Simulation summary

Q: What does DFT (PBE) give for C1 N4 Si2 [Aea2] (ε_biax = +1% in the (001) plane)?
A: The cell length a is 5.583 angstrom, the lattice constant b is 14.15 angstrom, the c-axis lattice parameter is 4.870 angstrom, the volumetric mass density is 2.145 g/cm³, the average nearest-neighbor distance is 1.507 angstrom and the shortest bond length from Si to its first coordination sphere is 1.711 angstrom.
In the lab, C1 N4 Si2 (Aea2) shows a = 5.44, b = 13.58, c = 4.81 Å (powder, diffraction, on the paper's own axes).

Q: What does DFT (PBE) give for S [P3_121]?
A: The calculated VBM–CBM gap is 2.11 eV.
As measured, S (orthorhombic, Fddd) has a band gap of 2.6 eV.

Q: What does DFT (PBE) give for Fe1 Se1 [P6_3/mmc] (lattice fixed to that of MnSe)?
A: The average nearest-neighbor distance is 2.676 angstrom and the average Fe-site bond length (6 nearest neighbors) is 2.676 angstrom.

Task: estimate the HSE06@PBE result for Cd2 Se1 Te2 Zn1 [P3m1] (ε_biax = +0.75% in the (0001) plane).
Answer: calculated VBM–CBM gap 1.16 eV

Q: What does DFT (PBEsol) give for Ge1 Mg1 O2 [P4mm]?
A: The calculated smallest direct gap is 1.509 eV.

Q: What does DFT (LDA) give for Zn2SnSe2Te [I4/mmm]?
A: The volume is 22.4 A^3/atom.

Task: estimate the PET-OMat-S (machine-learned potential) result for L10 NiFe [P4/mmm].
Answer: compression modulus 172 GPa

Q: What does r2SCAN+D3(BJ) give for Cu1 F4 K2 [P2_1/c]?
A: The calculated VBM–CBM gap is 2.23 eV.

Task: estimate the revPBE result for ordered Mg0.75Cd0.25O [Pm-3m].
Answer: E_form -2.21 eV atom⁻¹

Q: What does DFT (PBE) give for NaNO2 [Imm2] (+2% uniaxial strain along [010], other dimensions held)?
A: The E(ε) − E(0) is 0.636 meV atom⁻¹ and the uniaxial normal stress (compression negative) is 1.131 GPa.

Q: What does PET-MAD-S 1.6 (machine-learned potential) give for CsCl-type LuHg [Pm-3m]?
A: The volume is 23.7 A^3/atom.
Measurements on it find a volume of 23.46 Å³/atom (diffraction).

Q: What does DFT (PBEsol) give for Mg2PdZn [P4/mmm] (-1% uniaxial strain along [110]) (remark: without LO-TO splitting)?
A: The top zone-centre optical mode is 296 cm^-1.